{"compound": "Ti2NbVO8", "space_group": "Pmmm", "system": "-2% biaxial strain in the (100) plane", "method": "PBE", "net magnetic moment μ [μ_B/atom]": 0.1}
{"compound": "cubic ZnTe", "system": "under biaxial strain of +1% in the (110) plane", "method": "HSE06@PBE", "computed E_g (direct) [eV]": 2.080, "experiment": "unstrained ZnTe (F-43m): band gap = 2.39 eV (2 K)"}
{"compound": "KO3Br", "space_group": "R3m", "system": "-2% biaxial strain in the (0001) plane", "method": "PBE", "cell parameter a [Å]": 5.928, "unit cell dimension c [Å]": 8.984, "crystal density [g/cm^3]": 3.043, "average nearest-neighbour interatomic distance [Å]": 1.926, "shortest Br nearest-neighbour distance [Å]": 1.691, "longest Br–neighbour distance in the first coordination sphere [Å]": 1.691, "experiment": "unstrained KO3Br (G0_7 type, R3m): a = 6.02, c = 8.16 Å; unstrained KO3Br (hexagonal, R3m): density = 3.27 g/cm³ (298 K)"}
{"compound": "ZrNb5CN5", "space_group": "P3m1", "method": "r2SCAN", "cell parameter a [Å]": 3.021, "unit cell dimension c [Å]": 16.66, "crystal density [g/cm^3]": 8.043, "average nearest-neighbour interatomic distance [Å]": 2.204, "shortest Nb nearest-neighbour distance [Å]": 2.163, "longest Nb–neighbour distance in the first coordination sphere [Å]": 2.282}
{"compound": "Cu2NiAl", "space_group": "F-43m, No. 216", "method": "PBE", "bulk elastic modulus [GPa]": 149}
{"compound": "rhombohedral perovskite KNbO3", "system": "-1% [11-20] uniaxial strain", "method": "PBEsol", "avg. transverse strain ε_T [%]": 0.344}
{"compound": "Ru9Pt", "space_group": "P-6m2", "method": "r2SCAN", "average volume per atom [Å^3/atom]": 14}
{"compound": "PbSn", "space_group": "I-4m2, No. 119", "method": "PET-MAD-S 1.6 (machine-learned potential)", "average volume per atom [Å^3/atom]": 30}
{"compound": "Ge2ZrNbO6", "space_group": "P4/mmm, No. 123", "method": "PBE", "formation energy [eV/atom]": -1.9}
{"compound": "SrAl2PbO6", "space_group": "Imm2, No. 44", "method": "PBE", "remark": "doubtful: the gap is so narrow that the bands may be inverted", "harmonic mean of the directional hole effective masses [m₀]": 1.155}
{"compound": "B2 MnPt", "space_group": "Pm-3m, No. 221", "method": "LDA", "remark": "not the ground state", "average volume per atom [Å^3/atom]": 14, "experiment": "MnPt (P4/mmm): volume = 13.79 Å³/atom (diffraction)"}
{"compound": "AgSrAs", "space_group": "P42/mmc", "method": "r2SCAN", "average electron effective mass [m₀]": 0.18}
{"compound": "FeGe2", "space_group": "P4/mmm, No. 123", "method": "PBEsol", "DOS near E_F (about ±0.2 eV) [states/eV per atom]": 0.547, "avg. Fermi velocity v_F [10⁵ m/s]": 2.256, "maximum spin magnetic moment on a single atom [μ_B]": 0.000, "experiment": "FeGe2 (I4/mcm): ordered moment = 1 μB (for Fe, 4.2 K, approximate)"}
{"compound": "InAlPAs", "space_group": "Pmm2", "method": "r²SCAN+D4", "computed E_g (direct) [eV]": 1.609}
{"compound": "TaMoP2Cl2", "space_group": "P-6m2, No. 187", "method": "r²SCAN+rVV10", "computed energy band gap [eV]": 0.0}
{"compound": "CsLiNb2O6", "space_group": "R3m, No. 160", "method": "PBE", "remark": "doubtful", "average electron effective mass [m₀]": 1.48}
{"compound": "LaMnBiO", "space_group": "P4/nmm, No. 129", "system": "pressurized to 4 GPa", "method": "HSE06", "net magnetic moment μ [μ_B/atom]": 0.0}
{"compound": "LaKO2", "space_group": "R-3m, No. 166", "system": "pressurized to 10 GPa", "method": "PBEsol", "cell parameter a [Å]": 3.593, "unit cell dimension c [Å]": 20.77, "crystal density [g/cm^3]": 4.505, "average nearest-neighbour interatomic distance [Å]": 2.333, "mean bond length between the K site and its 2 nearest neighbours [Å]": 2.321, "experiment": "LaKO2 (α-NaFeO2 type, R-3m) at ambient pressure: a = 3.7, c = 18.71 Å (X-ray powder diffraction), density = 4.72 g/cm³ (X-ray density)"}
{"compound": "AgCoNbO4", "space_group": "P4_322, No. 95", "method": "r2SCAN", "net magnetic moment μ [μ_B/atom]": 0.0}
{"compound": "alpha-cristobalite-like CO2", "method": "r2SCAN", "bulk elastic modulus [GPa]": 145, "experiment": "CO2 (I, Pa-3): bulk modulus = 6.1 GPa"}
{"compound": "SiGe", "space_group": "P3m1, No. 156", "method": "Tersoff (force field)", "G_H [GPa]": 56.43, "Hill-averaged Young's modulus [GPa]": 139.0, "elastic stiffness coefficient c11 [GPa]": 165.9, "elastic stiffness coefficient c12 [GPa]": 53.31, "elastic stiffness coefficient c13 [GPa]": 40.34, "elastic stiffness coefficient c33 [GPa]": 176.9}
{"compound": "Sc3GaAlN5", "space_group": "I4mm, No. 107", "system": "under biaxial strain of -1.5% in the (001) plane", "method": "r2SCAN", "harmonic mean of the directional hole effective masses [m₀]": 0.339, "strain energy [meV/atom]": 6.696, "mean in-plane normal stress in the tension-positive convention [GPa]": -6.799}
{"compound": "PbZrO3", "space_group": "I4/m, No. 87", "method": "r2SCAN", "average electron effective mass [m₀]": 0.43}
{"compound": "LiZn", "space_group": "Pm-3m", "method": "SevenNet-0 (machine-learned potential)", "average volume per atom [Å^3/atom]": 15, "experiment": "LiZn (Fd-3m): volume = 15.14 Å³/atom (diffraction)"}